rock salt lanthanum monoarsenide; PBE; shear modulus (Hill average): 40.05 GPa; Young's modulus (Hill average): 99.84 GPa; elastic constant C11: 150.7 GPa; elastic constant C12: 23.07 GPa; elastic constant C44: 29.05 GPa
lithium orthoarsenate in I4/mmm, cell parameters taken from Li<sub>3</sub>TaO<sub>4</sub>; SevenNet-0 (machine-learned potential) (remark: without LO-TO splitting); top optical phonon: 714 cm-1; vs experimental value: unstrained Li3AsO4 (Pnma): highest zone-centre phonon 888 cm⁻¹ (powder, infrared absorption)
ordered Ge<sub>0.5</sub>Si<sub>0.5</sub>O<sub>2</sub> in Cmmm, -2% strain applied along the [100] axis; HSE06@PBE; calculated smallest direct gap: 4.733 eV
Hf2AlC MAX phase in P63/mmc; PBEsol; energy of formation: -0.75 eV/atom
TlBPAs in R3m, cell parameters taken from InBPAs; PBEsol; density of states at the Fermi level: 0.121 states/eV per atom
TaWS2Se2 in P-6m2, -1.5% biaxial strain in the (0001) plane; r2SCAN+D3(BJ); volume: 19.5 Å³/atom
anti-Ruddlesden-Popper Sr<sub>4</sub>P<sub>2</sub>O in I4/mmm; PBEsol; lowest optical phonon at the zone centre (negative if imaginary): 49.64 cm⁻¹
Mg3Cd3SeTe5 in P3m1; PBEsol+D3(BJ); hole mass (harmonic mean over directions): 0.279 m_e
GaAlB<sub>2</sub>N<sub>4</sub> in Amm2; PBEsol; longest distance from Ga to its first shell of neighbours: 1.888 Å
MgCd2PAs in P3m1, +1.2% uniaxial strain along [11-20]; MACE-MPA-0 (machine-learned potential); energy relative to the unstrained cell: 0.228 meV/atom; uniaxial stress, positive in tension: 0.299 GPa
cubic rubidium tribromoplumbate in Pm-3m; BLYP; hole mass (harmonic mean over directions): 0.168 m_e
RuPtCu2Al8 in C222; TPSS; density of states within about 0.4 eV of the Fermi level: 0.424 states/eV per atom
AlGaP<sub>2</sub>S<sub>8</sub> in C2; PBEsol0; calculated band gap: 3.65 eV
MgPb in C2/m; PBEsol; volume: 25.4 Å³/atom
indium(II) sulfide in C2/m, cell parameters taken from InSe; vdW-DF-cx; lowest optical phonon at the zone centre (negative if imaginary): 61.86 cm⁻¹
MnZnSe<sub>2</sub> in P-6m2; MACE-MPA-0 (machine-learned potential); bulk modulus: 51 GPa; vs experimental value: Zn0.5Mn0.5Se (alloy): bulk modulus 55 GPa (ultrasonic)